DFT results

At the SevenNet-l3i5 (machine-learned potential) level, ScNi4Cu in F-43m shows a B<sub>0</sub> of 197 GPa.

According to r²SCAN, chalcopyrite AgGaS<sub>2</sub> in I-42d, tetragonal (+3.6% biaxial strain in (100), no Poisson relaxation) has a directional harmonic mean hole mass ⟨1/m<sub>h</sub>*⟩⁻¹ of 0.522 m_0, a median optical transition energy E<sub>med</sub> of 5.756 eV, a strain energy E<sub>s</sub> of 22.63 meV atom⁻¹ and a ⟨σ<sub>∥</sub>⟩ (tension positive) of 4.454 GPa.

According to PBEsol+DMFT, MnFe2MgN in P4/mmm (+2% biaxial strain in the (001) plane) has a largest lasting magnetic moment of any d shell in the paramagnetic regime of 2.035 μB and a largest instantaneous d-electron local moment of 2.666 μB.

According to SevenNet-l3i5 (machine-learned potential), tetragonal LiLaRu<sub>2</sub>O<sub>6</sub> in P4/mmm, tetragonal has a lowest Γ-point phonon frequency excluding acoustic modes (imaginary reported as negative) of -261.8 cm⁻¹.

At the DSH level, cyclohexasulfur (S) shows a calculated direct gap E<sub>g</sub>,dir of 4.346 eV.

According to SCAN+rVV10, LiZrIrSi in F-43m has a directional harmonic mean hole mass ⟨1/m<sub>h</sub>*⟩⁻¹ of 0.625 m_0.

At the HSE06 level, cubic Be<sub>5</sub>Fe in F-43m, cubic (uniaxial strain ε = +3% along [001]) shows a magnetic moment per atom of 0.39 μB per atom.

Experiment gives WSe2 (P63/mmc) at ambient pressure a volume of 20.15 Å³/atom (diffraction). At the GFN1-xTB (tight binding) level, hexagonal WSe<sub>2</sub> in P-6m2, hexagonal (pressurized to 8 GPa) shows a cell volume per atom of 18.6 Å³/atom.

At the MS2 level, hexagonal Ta<sub>6</sub>GaSi in P-6m2, hexagonal shows a formation energy of -0.03 eV atom⁻¹.

Measurements on MgTiO3 (R-3) find a volume of 10.25 Å³/atom (diffraction). At the GGA-PBEsol level, orthorhombic perovskite MgTiO<sub>3</sub> in Pnma, orthorhombic shows a cell volume per atom of 9.8 Å³/atom.

According to BEEF-vdW, Mn7NiN2 in P4/mmm (on the lattice of Mn7PdN2) (remark: doubtful) has a magnetic moment per atom of 0.71 μB per atom.

At the GGA-PBEsol level, monoclinic V<sub>4</sub>Cd<sub>5</sub>O<sub>12</sub> in C2/c, monoclinic shows a DOS within ~0.4 eV of E<sub>F</sub> of 0.523 states/eV per atom, a spin polarisation near the Fermi level of 91.80 % and a largest on-site spin moment of 1.176 μB.

At the r²SCAN level, PbSiCSn in Pmm2 (on the lattice of GeSiCSn) shows an average nearest-neighbor distance of 2.208 Å and a mean bond length between the Pb site and its 4 nearest neighbours of 2.514 Å.

According to GGA-PBEsol, Ta3Cu2Al4 in C2/m has a calculated band gap E<sub>g</sub> of 0.00 eV.

At the r²SCAN level, orthorhombic Ti<sub>3</sub>Rh in Cmcm, orthorhombic shows a formation energy of -0.47 eV atom⁻¹.

According to GGA-PBEsol, an atomically thin sheet of BiSbSeTe<sub>2</sub> has a calculated direct gap E<sub>g</sub>,dir of 0.937 eV.